First-principles data

Task: estimate the hybrid DFT (HSE06) result for Nb1 O9 V1 W1 (space group P3m1).
Answer: net magnetic moment 0.17 μB per atom

Q: What does DFT (PBEsol) give for As6 Hf4 Pb1 Sn1 (space group I-42m) (with the lattice vectors of Hf4PbGeAs6)?
A: The density of states within about 0.4 eV of the Fermi level is 0.377 states/eV per atom.

Q: What does N12-SX give for ordered Cs0.4Li0.6I (space group C2/m)?
A: The calculated band gap is 4.96 eV.

Task: estimate the DFT (r2SCAN) result for Ba1 La1 P2 Pd2 (space group P-3m1).
Answer: density of states within about 0.2 eV of the Fermi level 0.247 states/eV per atom

Q: What does hybrid DFT (HSE06) give for PtAl (space group C2/m)?
A: The calculated band gap is 0.00 eV.
Measurements on PtAl (cubic chiral B20 (FeSi type), P213) find a band gap of 0 eV (metallic, no gap).

Q: What does N12 give for F6 Mg1 Si1 (space group Fm-3m) (remark: without LO-TO splitting)?
A: The highest zone-center phonon frequency is 738 cm⁻¹.

Q: What does DFT (PBEsol) give for Al4 As3 In2 N3 (space group P3m1)?
A: The density of states within about 0.4 eV of the Fermi level is 0.076 states/eV per atom, the shear modulus (Hill average) is 37.06 GPa, the Young's modulus (Hill average) is 98.42 GPa, the elastic constant C11 is 142.8 GPa, the elastic constant C12 is 69.87 GPa and the elastic constant C13 is 62.42 GPa.

Q: What does DFT (PBEsol) give for Mg4RhZn (space group P4/mmm)?
A: The Poisson's ratio (Hill average) is 0.229, the longitudinal speed of sound in a polycrystal is 5.203 km/s, the transverse speed of sound in a polycrystal is 3.085 km/s and the elastic Debye temperature is 390.4 K.

Q: What does hybrid DFT (HSE06) give for PdCuZn2 (space group Pmmn)?
A: The formation energy is -0.41 eV per atom.

Task: estimate the r²SCAN+SOC result for Y3CdAl3Ge2 (space group P-62m).
Answer: formation energy -0.61 eV per atom

Q: What does MACE-MPA-0 (machine-learned potential) give for O3 Sr1 Ta1 (space group Imma)?
A: The formation energy is -3.02 eV per atom.

Q: What does B1WC give for Ba1 F6 Si1 (space group Fm-3m)?
A: The calculated band gap is 9.00 eV.

Task: estimate the r²SCAN+rVV10 result for LiMnCl6 (space group C2/m).
Answer: mean electron effective mass 2.70 electron masses

Task: estimate the r²SCAN+rVV10 result for Ag1 Au4 Sn1 (space group F-43m).
Answer: formation energy 0.07 eV per atom

Q: What does r²SCAN+D3(BJ) give for Au2Bi2O2SSe (space group P4mm)?
A: The density is 10.94 g/cm³, the mean distance to the nearest neighbour is 2.538 Å, the lattice constant a is 3.915 Å, the lattice constant c is 9.453 Å and the mean distance from the Au site to its 8 nearest neighbours is 2.770 Å.

Task: estimate the DFT (r2SCAN) result for Ca1 O1 S1 Zn1 (space group P6_3mc) (+1.5% strain along [11-20], no Poisson relaxation).
Answer: mean distance to the nearest neighbour 2.111 Å, shortest distance from O to its first shell of neighbours 1.901 Å and longest distance from O to its first shell of neighbours 1.901 Å